{"compound": "V20FeSi4C7", "space_group": "Cmm2", "system": "(221) surface", "method": "DFT (r2SCAN)", "E_surf [J m⁻²]": 2.76}
{"compound": "MgCd3Te4", "space_group": "Amm2", "method": "r2SCAN+rVV10", "magnetization M [μB/atom]": 0.00}
{"compound": "LaBi₃Ni₄O₁₂", "space_group": "#1", "method": "r2SCAN+U", "modulus of rigidity [GPa]": 64, "Young's modulus [GPa]": 167}
{"compound": "RuIr₂", "space_group": "#164", "method": "DFT (r2SCAN)", "modulus of rigidity [GPa]": 242, "Young's modulus [GPa]": 595}
{"compound": "thallium pyrovanadate", "space_group": "#164", "method": "hybrid DFT (HSE06)", "formation energy from the elements [eV per atom]": -1.73}
{"compound": "RhSi₂O(PO₄)₃", "space_group": "#150", "method": "DFT (r2SCAN)", "magnetization M [μB/atom]": 0.00}
{"compound": "(100)-oriented SrPtSn surface", "space_group": "#62", "method": "DFT (r2SCAN)", "E_surf [J m⁻²]": 0.89}
{"compound": "La5AgTe4", "space_group": "Immm", "method": "r2SCAN+rVV10", "average volume per atom [Å³/atom]": 33.2}
{"compound": "Au₃In₂₀NbSe₃₂", "space_group": "#8", "method": "r2SCAN+rVV10", "average volume per atom [Å³/atom]": 28.4}
{"compound": "BiInSe₃", "space_group": "#62", "system": "neutral point defect v_Bi", "method": "r2SCAN+rVV10", "vacancy-induced change in total magnetic moment [Bohr magnetons]": 1}
{"compound": "Ta₄SiTe₄", "space_group": "#55", "method": "DFT (r2SCAN)", "average volume per atom [Å³/atom]": 27.9, "expt.": "volume 25.67 Å³/atom (diffraction)"}
{"compound": "RbScHBP₂O₉", "space_group": "#2", "method": "a fit to the RPA's screening (on r2SCAN's bands)", "range-separation parameter μ [Å⁻¹]": 1.40}
{"compound": "NdRh₃Si₂", "space_group": "#74", "method": "DFT (r2SCAN)", "modulus of rigidity [GPa]": 100, "Young's modulus [GPa]": 254}
{"compound": "Ac₄Ir₂Cl", "space_group": "#166", "method": "r2SCAN+D4", "exfoliation energy [meV/Å^2]": 60.0, "E_exf (no vdW term) [meV/Å^2]": 31.84}
{"compound": "AuInSe2", "space_group": "I-42d", "method": "HSE06 with spin-orbit coupling", "E_g (HSE06+SOC) [eV]": 0.00, "signed inversion gap at the HSE06 level (positive if normal, negative if inverted) [eV]": -0.31}
{"compound": "Li5Fe3Ti2O10", "space_group": "P-1", "method": "r2SCAN+U", "average volume per atom [Å³/atom]": 9.3}